DFT results

crystal	space group	case	observed	theory	result
BaSrNb2O6	P4/mmm	-	-	r²SCAN	ρ 6.25 g cm⁻³; energy relative to competing phases 1 meV atom⁻¹; cohesive energy (E$_{coh}$) 6.48 eV/atom; electronic DOS g(E$_{F}$) 0.25 per eV per atom
Zn$_{3}$Rh$_{2}$Na	P6/mmm	-	-	r²SCAN	ρ 7.16 g cm⁻³; cohesive energy (E$_{coh}$) 2.95 eV/atom; electronic DOS g(E$_{F}$) 0.624 per eV per atom
Lu$_{4}$B$_{2}$O$_{9}$	P1	-	-	PBE0	average volume per atom 12.1 Å³ per atom
ZrGa3Al	P4/mmm	-	-	PBE	ρ 6.02 g cm⁻³; energy relative to competing phases 29 meV atom⁻¹; cohesive energy (E$_{coh}$) 3.86 eV/atom; electronic DOS g(E$_{F}$) 0.31 per eV per atom
Hf$_{2}$BiNaO$_{6}$	C2/m	-	-	HSE06	theoretical direct gap E$_{g}$^dir 4.37 eV
Th$_{2}$Pt$_{3}$Cl$_{14}$	C2/m	-	-	PBE	theoretical direct gap E$_{g}$^dir 1.78 eV
AlPt$_{5}$Cr$_{2}$	P4/mmm	-	-	PBE	formation energy per atom -0.44 eV/atom
FeZn$_{3}$N$_{3}$	Pm	-	-	r²SCAN	maximum local magnetic moment 3.44 μ_B; saturation magnetic polarisation J$_{s}$ 0.00 T; energy gain of the FM state over the most stable alternative spin configuration -239 meV per magnetic atom
Fe4Co5Ge3	Pmmm	-	-	r²SCAN	theoretical E$_{g}$ 0.00 eV
Te	I4/mmm	-	Te (P3221): volume = 33.77 Å³/atom (diffraction)	PBE	average volume per atom 32.2 Å³ per atom
BaIr2Sn2	I4/mmm	no spin	-	r²SCAN	formation energy per atom -0.47 eV/atom
SmZnGe	P63/mmc	-	-	PBE	formation energy per atom -0.69 eV/atom